Calculated properties

[MN12-SX] ZnCN2 [R-3m], +2% axial strain in the [1-100] direction: calculated band gap = 3.4 eV [measured: unstrained ZnCN2 (I-42d): band gap = 4.32 eV (indirect gap)]